First-principles data

With HSE06, we obtain for double perovskite Sr₂CuTeO₆ a HSE06 maximum zone-center phonon frequency without the non-analytical term correction of 761 cm^-1, a HSE06 I_IR of the most intense line of 1938 km/mol per formula unit, a summed intensity of all IR-active modes per unit volume with the HSE06 hybrid functional of 53.10 km/mol per Å³ and a HSE06 IR intensity ratio I_max/ΣI of 29 %. When it is measured, the highest zone-centre phonon is 750.6 cm⁻¹ (polycrystal, 295 K, Raman).
With HSE06+D3, we obtain for MgBr2 in Ibam a HSE06 maximum zone-center phonon frequency without the non-analytical term correction of 366 cm^-1, a HSE06 IR intensity ratio I_max/ΣI of 47 %, a HSE06 I_IR of the most intense line of 245 km/mol per formula unit, a summed intensity of all IR-active modes per unit volume with the HSE06 hybrid functional of 5.75 km/mol per Å³ and a frequency ω of the mode with the highest IR intensity at the HSE06 level of 292 cm^-1.
Calculations on hexagonal GdInO₃ with HSE06 yield a HSE06 maximum zone-center phonon frequency without the non-analytical term correction of 642 cm^-1, a dS/dΩ of the strongest Raman line with ω > 50 cm⁻¹ (HSE06) of 89.8 10⁻⁹ per cm and steradian, a total Raman scattering efficiency above 50 cm⁻¹ (HSE06, LO modes excluded) of 296.9 10⁻⁹ per cm and steradian, an area of the dominant Raman line normalised to that of the whole spectrum, from the HSE06 hybrid functional of 30 % and a dominant Raman peak frequency from the HSE06 hybrid functional of 606 cm^-1. As measured, GdInO3 (P63cm) has a highest zone-centre phonon of 607 cm⁻¹ (powder, Raman scattering).
With HSE06, we obtain for zircon ThGeO₄ a HSE06 maximum zone-center phonon frequency without the non-analytical term correction of 838 cm^-1, a dS/dΩ of the strongest Raman line with ω > 50 cm⁻¹ (HSE06) of 98.4 10⁻⁹ per cm and steradian, a total Raman scattering efficiency above 50 cm⁻¹ (HSE06, LO modes excluded) of 362.7 10⁻⁹ per cm and steradian and an area of the dominant Raman line normalised to that of the whole spectrum, from the HSE06 hybrid functional of 27 %.
With HSE06, we obtain for Ca₂Cu(PO₄)₂ in C2/m, No. 12 (remark: relaxed again into space group P-1) a HSE06 maximum zone-center phonon frequency without the non-analytical term correction of 1096 cm^-1, a HSE06 I_IR of the most intense line of 1773 km/mol per formula unit, a summed intensity of all IR-active modes per unit volume with the HSE06 hybrid functional of 44.84 km/mol per Å³ and a HSE06 IR intensity ratio I_max/ΣI of 23 %.
With HSE06, we obtain for Na₆PdF₈ in Fm3̄m, No. 225 a HSE06 maximum zone-center phonon frequency without the non-analytical term correction of 411 cm^-1, a HSE06 I_IR of the most intense line of 1206 km/mol per formula unit, a summed intensity of all IR-active modes per unit volume with the HSE06 hybrid functional of 11.05 km/mol per Å³, a HSE06 IR intensity ratio I_max/ΣI of 54 % and a frequency ω of the mode with the highest IR intensity at the HSE06 level of 233 cm^-1.
With HSE06, we obtain for KNa₂VO₄ in I4̄2m, No. 121 a HSE06 maximum zone-center phonon frequency without the non-analytical term correction of 859 cm^-1, a HSE06 I_IR of the most intense line of 2024 km/mol per formula unit, a summed intensity of all IR-active modes per unit volume with the HSE06 hybrid functional of 31.09 km/mol per Å³, a HSE06 IR intensity ratio I_max/ΣI of 53 % and a frequency ω of the mode with the highest IR intensity at the HSE06 level of 808 cm^-1.
With HSE06, we obtain for CuCr₂O₄ in I4₁/amd, No. 141 a HSE06 maximum zone-center phonon frequency without the non-analytical term correction of 683 cm^-1, a HSE06 I_IR of the most intense line of 1726 km/mol per formula unit, a summed intensity of all IR-active modes per unit volume with the HSE06 hybrid functional of 70.22 km/mol per Å³, a HSE06 IR intensity ratio I_max/ΣI of 35 % and a frequency ω of the mode with the highest IR intensity at the HSE06 level of 488 cm^-1.
Calculations on Sr₂P₂S₆ in R3̄, No. 148 with HSE06+D3 yield a HSE06 maximum zone-center phonon frequency without the non-analytical term correction of 628 cm^-1, a HSE06 IR intensity ratio I_max/ΣI of 56 %, a HSE06 I_IR of the most intense line of 739 km/mol per formula unit, a summed intensity of all IR-active modes per unit volume with the HSE06 hybrid functional of 11.41 km/mol per Å³ and a frequency ω of the mode with the highest IR intensity at the HSE06 level of 628 cm^-1.
Calculations on CuNbO3F in P-1 with HSE06 yield a HSE06 maximum zone-center phonon frequency without the non-analytical term correction of 976 cm^-1, a HSE06 I_IR of the most intense line of 1001 km/mol per formula unit, a summed intensity of all IR-active modes per unit volume with the HSE06 hybrid functional of 77.59 km/mol per Å³ and a HSE06 IR intensity ratio I_max/ΣI of 17 %.
Calculations on Cd2Mn3O8 in C2/m with HSE06 yield a HSE06 maximum zone-center phonon frequency without the non-analytical term correction of 714 cm^-1, a HSE06 I_IR of the most intense line of 2400 km/mol per formula unit, a summed intensity of all IR-active modes per unit volume with the HSE06 hybrid functional of 82.82 km/mol per Å³, a HSE06 IR intensity ratio I_max/ΣI of 20 % and a frequency ω of the mode with the highest IR intensity at the HSE06 level of 418 cm^-1.
Calculations on Ba₅Bi₃F in I4/mcm, No. 140 with HSE06 yield a HSE06 maximum zone-center phonon frequency without the non-analytical term correction of 220 cm^-1, a dS/dΩ of the strongest Raman line with ω > 50 cm⁻¹ (HSE06) of 6417.8 10⁻⁹ per cm and steradian, a total Raman scattering efficiency above 50 cm⁻¹ (HSE06, LO modes excluded) of 15340.5 10⁻⁹ per cm and steradian and an area of the dominant Raman line normalised to that of the whole spectrum, from the HSE06 hybrid functional of 42 %.
Calculations on Zn₂OS in I4̄2d, No. 122 with HSE06 yield a HSE06 maximum zone-center phonon frequency without the non-analytical term correction of 474 cm^-1, a HSE06 I_IR of the most intense line of 693 km/mol per formula unit, a summed intensity of all IR-active modes per unit volume with the HSE06 hybrid functional of 29.66 km/mol per Å³, a HSE06 IR intensity ratio I_max/ΣI of 38 % and a frequency ω of the mode with the highest IR intensity at the HSE06 level of 287 cm^-1.
Calculations on Cd(OH)Cl in P6₃mc, No. 186 with HSE06+D3 yield a HSE06 maximum zone-center phonon frequency without the non-analytical term correction of 3797 cm^-1, a HSE06 IR intensity ratio I_max/ΣI of 34 %, a HSE06 I_IR of the most intense line of 467 km/mol per formula unit and a summed intensity of all IR-active modes per unit volume with the HSE06 hybrid functional of 23.23 km/mol per Å³.